[PBE+D3(BJ)] trigonal H2Mg4O5 (space group #164), ε_[1-100] = +1%, uniaxial: mean ε_trans = -0.188 %
[HSE06@PBE] Ga2AlN3 (space group I-4m2), +1.5% shear strain between [100] and [001]: calculated band gap = 3.73 eV; vs measured: Ga2AlN3 (alloy, P63mc): band gap = 4.09 eV (film, photoluminescence peak)
[WC] B1 CdS (remark: doubtful: the gap is so narrow that the bands may be crossed or inverted): calculated lowest direct band-gap energy E_dir = 1.922 eV; vs measured: CdS (hexagonal, P63mc): band gap = 2.42 eV
[DFT-LDA] rhombohedral In3O6Sc (space group #148), R-3 site ordering, fraction of unlike pairs = 12% (remark: doubtful: it includes the strain energy of another functional's geometry): energy difference ΔE with respect to the R3 ordered configuration = -7.706 meV per atom
[DFT (PBEsol)] rhombohedral B2MnO6V (space group #148): average DOS within approximately ±0.2 eV of the Fermi level = 0.436 states/eV per atom, DOS spin polarization near E_F = 100 %, maximum site-projected spin moment = 4.109 Bohr magnetons
[WC] ScInN2 (space group P3m1): m_e* = 0.19 m0
[DFT-LDA] In3P2As (space group Imm2) (remark: without LO-TO splitting): highest Γ-point phonon frequency = 332 cm⁻¹
[GFN1-xTB (tight binding)] monoclinic NbS7SeW3 (space group #6), ε_[010] = +1.5%, uniaxial: calculated band gap = 0.00 eV
[DFT (PBE)] Pd4PbSi (space group Pmmn): V/N = 16.8 Å³ per atom
[DFT (PBEsol)] trigonal F6GeK2, uniaxially strained by +1.5% along [0001], zero transverse strain: m_e* = 0.66 m0
[DFT (PBEsol)] orthorhombic MgO2Zn (space group #26), ε_[100] = +1%, uniaxial: wavenumber of the lowest-lying optical phonon at the Brillouin zone centre (negative if imaginary) = 97.61 cm⁻¹, direction-averaged optical dielectric constant = 3.772, n_avg (long-wavelength limit, mean over directions) = 1.942
[LDA+U] monoclinic HfO7TiY2 (space group #8), -3% biaxial strain parallel to (010), zero out-of-plane strain: m_e* = 1.99 m0
[DFT (PBEsol)] Al3NPAs (space group Imm2): m_e* = 0.16 m0
[DFT (PBE)] tetragonal HfLa2MnO6 (space group #123): net magnetic moment μ = 0.29 Bohr magnetons per atom
[AM05] tetragonal Ge5Si4Sn (space group #82), uniaxially strained by +1% along [001], zero transverse strain: m_h* (harmonic average over directions) = 0.124 m0
[DFT (PBEsol)] cubic BaO6SrTi2 (space group #225), -1.5% isotropic strain within the (111) plane: V/N = 12.0 Å³ per atom
[SevenNet-l3i5 (machine-learned potential)] tetragonal Li2Se2V (space group #115): elastic stiffness coefficient c44 = 12.69 GPa, isotropic Poisson ratio (VRH) = 0.317, aggregate compressional wave velocity V_P = 3.684 km s⁻¹, transverse sound velocity v_t of the polycrystalline aggregate = 1.908 km s⁻¹, θ_D from elastic constants = 230.2 K
[DFT (PBE)] marcasite-type RuTe2 (space group Pnnm) (remark: without LO-TO splitting): highest Γ-point phonon frequency = 232 cm⁻¹; vs measured: RuTe2 (Pa-3): highest zone-centre phonon = 247 cm⁻¹ (single crystal, 80 K, far-infrared reflectance peak)
[DFT (PBE)] monoclinic Ge2HfO8Si (space group #5): ρ_calc = 3.690 g/cm³, ⟨d_NN⟩ = 1.720 Å, cell parameter a = 7.572 Å, lattice parameter b = 7.536 Å, c-axis length = 7.569 Å, lattice parameter β (conventional cell) = 90.39 degrees
[DFT (PBEsol)] rhombohedral GeMnO3 (space group #146), same cell size and shape as MnSnO3: net magnetic moment μ = 0.00 Bohr magnetons per atom
[DFT-LDA] trigonal Cd3S4Zn (space group #156), +1.2% isotropic strain within the (0001) plane: cell parameter a = 4.017 Å, c-axis length = 12.99 Å, ρ_calc = 4.856 g/cm³, ⟨d_NN⟩ = 2.422 Å, min. S–1NN distance = 2.294 Å, largest S–ligand distance in the first coordination shell = 2.494 Å
[HSE06@PBE] orthorhombic GeO8SiZr2 (space group #65): calculated lowest direct band-gap energy E_dir = 3.072 eV
[HSE03] tetragonal MgO6Sn5 (space group #99): calculated band gap = 0.97 eV
[PET-MAD-S 1.6 (machine-learned potential)] rhombohedral Pb2Pd3S2 (space group #166), ε_[11-20] = +2%, uniaxial: V/N = 21.0 Å³ per atom